crystal & space group & system & theory & result & lab value \\
\hline
Ca$_{2}$LaIr(010) surface & No. 63 & - & r2SCAN+rVV10 & specific surface energy 0.57 J/m² & - \\
melilite-type Ba$_{2}$MgGe$_{2}$O$_{7}$ & - & gap: HSE06, wavelength: 589, thickness: 500 & r2SCAN with independent particles and HSE06's gap, at long wavelengths & n(0) (IPA) 1.71; independent-particle birefringence Δn in the long-wavelength limit 0.036 & - \\
PtTh$_{3}$Te$_{2}$(131) surface & No. 12 & - & r2SCAN+rVV10 & vacuum work function 3.16 eV & - \\
Er3O4Cl & Cmcm & - & DFT (r2SCAN) & static relative permittivity 17.8 & - \\
InAlS$_{3}$(10$\bar{1}$1) surface & No. 169 & - & r2SCAN+rVV10 & specific surface energy 0.61 J/m² & - \\
PbHfS3 & Pnma & - & HSE06+D3 & average volume per atom 22.4 Å3/atom & volume 23.40 Å³/atom (diffraction) \\
Cd$_{6}$RhO$_{8}$ & No. 225 & - & DFT (r2SCAN) & bulk modulus B$_{0}$ 133 GPa & - \\
Mg$_{6}$Cd$_{3}$In & No. 11 & - & DFT (r2SCAN) & bulk modulus B$_{0}$ 47 GPa & - \\